First-principles data

| Formula | Symmetry | Case | Theory | Remark | Result | expt. |
|---|---|---|---|---|---|---|
| cubic dimagnesium germanide | - | - | OFR2 | - | longitudinal sound velocity 6.16 km/s; S-wave velocity VS 3.93 km/s; Debye temperature θD 466 K | Debye temperature = 363 K |
| Fe2P-type Pt₂Ge | - | - | HSE06+D3 | - | heat of formation -0.56 eV per atom | - |
| monoclinic sodium nickel dioxide | - | - | MS2 | - | heat of formation -1.38 eV per atom | - |
| ThO₂ (thorium(IV) oxide) | Fm3̄m, cubic | - | MS2 | - | heat of formation -3.94 eV per atom | formation enthalpy = -292 kcal/mol (298 K) |
| inverse spinel magnesium ferrite | Imma, orthorhombic | - | r²SCAN+D4, with HSE06's ε∞ | - | static dielectric constant ε0 15.9 | MgFe2O4 (spinel, Fd-3m): static permittivity = 8.5 (microwave ferrite material) |
| orthorhombic perovskite sodium trifluoromanganate | - | - | PBEsol | - | a-axis lattice constant 5.733 angstrom; b 7.950 angstrom; c-axis length 5.507 angstrom | a = 5.747, b = 8.004, c = 5.548 Å (diffraction, on the paper's own axes) |
| monoclinic TlGaSe2 | C2/c | - | rev-vdW-DF2 | it relaxed far from the starting structure | V/N 28.3 Å3/atom | volume = 28.00 Å³/atom (diffraction) |
| D022 TiAl3 | I4/mmm | - | HSE06 | - | heat of formation -0.43 eV per atom | formation enthalpy = -145.6 kJ/mol (300 K) |
| hexagonal holmium manganite | P6₃cm, hexagonal | - | revPBE+D3 | - | a-axis lattice constant 6.085 angstrom; c-axis length 11.484 angstrom | a = 6.134, c = 11.406 Å (hexagonal, polycrystal, 298 K, X-ray diffraction) |
| TiN (titanium(III) nitride) | - | - | optB88-vdW | - | stiffness matrix element C33 600 GPa; stiffness matrix element C44 165 GPa; stiffness matrix element C66 165 GPa | C44 = 163 GPa (cubic) |
| Cr₂Ca₃Si₃O₁₂ | Ia3̄d, cubic | - | AM05 | in its own antiferromagnetic order | magnetic moment per atom 0.00 μB per atom | - |
| corundum-type divanadium trioxide | - | - | AM05 | - | longitudinal sound velocity 8.79 km/s; S-wave velocity VS 4.76 km/s; Debye temperature θD 745 K | longitudinal speed of sound = 7.517 km/s (α-Al2O3 type (trigonal), single crystal, 273 K, Hill average, ultrasonic pulse), transverse speed of sound = 4.058 km/s (α-Al2O3 type (trigonal), single crystal, 273 K, Hill average, ultrasonic pulse), Debye temperature = 580 K |
| RbBO2 | R-3c | - | r²SCAN | - | V/N 16.1 Å3/atom | volume = 16.12 Å³/atom (293 K, diffraction) |
| CaB₆ (calcium boride) | Pm3̄m, cubic | - | RPBE | - | heat of formation -0.41 eV per atom | formation enthalpy = -28.6 kcal/mol, or -0.177 eV/atom (298 K) |
| fcc calcium metal | - | - | LDA | - | aggregate shear modulus 7.00 GPa; Young's modulus (isotropic average) 18.7 GPa; aggregate Poisson's ratio 0.338; stiffness matrix element C11 23.7 GPa; stiffness matrix element C12 17.1 GPa; stiffness matrix element C13 17.1 GPa | shear modulus = 7.9 GPa (α (A1), 298 K), Young's modulus = 20 GPa (fcc), Poisson's ratio = 0.31 (polycrystal, 295 K), C11 = 27.8 GPa (inelastic neutron scattering), C12 = 18.22 GPa (inelastic neutron scattering) |
| Ti₂CS | P6₃/mmc, hexagonal | - | r²SCAN0 | - | bulk modulus B0 203 GPa | bulk modulus = 145 GPa (sound velocities) |
| lawrencite (iron dichloride) | R3̄m, rhombohedral | r2SCAN+U+rVV10 relaxed structure | r²SCAN+U+rVV10 with independent particles and r²SCAN+U+rVV10's gap, at 589 nm | - | real part of the refractive index 1.97; optical birefringence 0.106 | refractive index = 1.567 (at 589 nm, 298 K) |
| spinel iron(II) orthogermanate | - | - | r²SCAN+D3 | D3 may have made this false | heat of formation -1.57 eV per atom | - |
| spinel ferrous chromite | - | - | LDA | - | a-axis lattice constant 8.141 angstrom | a = 8.36 Å (chromite, spinel, natural chromite at 0% Al2O3) |
| defect chalcopyrite cadmium indium telluride | - | - | revTPSS | - | a-axis lattice constant 6.317 angstrom; c-axis length 12.508 angstrom | a = 6.205, c = 12.401 Å (X-ray diffraction) |
| Pb (elemental lead) | Fm3̄m, cubic | - | PBE | - | V/N 32.0 Å3/atom | volume = 30.32 Å³/atom (diffraction) |
| cubic Laves phase V₂Zr | - | - | revTPSS | - | longitudinal sound velocity 5.00 km/s; S-wave velocity VS 1.30 km/s; Debye temperature θD 174 K | Debye temperature = 219 K (Laves phase, calorimetric) |
| C15 Co₂Hf | Fd3̄m, cubic | - | HSE06 | - | μ_spin(Hf) 0.33 μ_B; μ_spin(Co) 2.02 μ_B | - |
| 2H-stannic sulfide | P3̄m1, trigonal | - | r²SCAN | the highest polar mode's | TO phonon frequency at Γ 345 cm-1 | - |
| rock-salt chromium(III) nitride | Fm3̄m, cubic | - | PBE+U | in its own antiferromagnetic order | magnetic moment per atom 0.00 μB per atom | - |
| hexagonal Mn₅Si₃ | P6₃/mcm, hexagonal | - | RPBE | - | V/N 12.7 Å3/atom | volume = 12.44 Å³/atom (diffraction) |
| Ruddlesden-Popper distrontium titanate | I4/mmm, tetragonal | - | r²SCANh | the highest of several in any direction | longitudinal optical phonon frequency at the Γ point 737 cm-1 | - |
| hexagonal cadmium monosulfide | - | - | PBE | - | bulk modulus B0 53 GPa | bulk modulus = 62 GPa |
| SmCrO₃ (samarium orthochromite) | Pnma, orthorhombic | - | SCAN | 4f levels left out | computed minimum direct band gap 2.84 eV | - |
| alpha-potassium acid fluoride | I4/mcm, tetragonal | - | LDA | - | V/N 12.1 Å3/atom | volume = 13.68 Å³/atom (diffraction) |
| zinc-blende silver monoiodide | - | - | BLYP | - | V/N 39.6 Å3/atom | volume = 34.31 Å³/atom (diffraction) |
| lanthanum silver antimonide LaAgSb₂ | P4/nmm, tetragonal | - | LAK | - | a-axis lattice constant 4.477 angstrom; c-axis length 11.419 angstrom | a = 4.391, c = 10.848 Å (tetragonal ZrCuSi2-type, powder XRD) |